[MACE-MPA-0 (machine-learned potential)] YAH (YAlO3): relative energy E_rel (reference: Pm-3m structure) = -41.41 meV per atom
[PET-OMat-S (machine-learned potential)] NiFe in P-6m2, no. 187: volume per atom = 11 Å³ per atom; vs observed: NiFe (P4/mmm): volume = 11.49 Å³/atom (diffraction)
[optB88-vdW] MoVSe4 in P-6m2: volume per atom = 21 Å³ per atom
[DFT-LDA] GaSb, uniaxially strained by +1% along [111]: elastic strain energy = 0.817 meV per atom, tension-positive uniaxial stress = 0.920 GPa
[AM05] CuAu-I-type Ga2SbAs (remark: without LO-TO splitting): highest phonon wavenumber at q = 0 (without LO–TO splitting) = 237 1/cm
[LAK] BaPbTiSnO6 in Aem2: reciprocal of the direction-averaged inverse hole effective mass = 1.274 m0
[DFT-LDA] SiSn in I-4m2, no. 119: volume per atom = 21 Å³ per atom
[PBE+D3(BJ)] ZrCl4 in P2/c, no. 13: minimum optical phonon frequency ω_min at the Γ point (imaginary modes negative) = 42.56 1/cm, mean electronic dielectric constant ε∞ = 3.372, mean long-wavelength refractive index = 1.836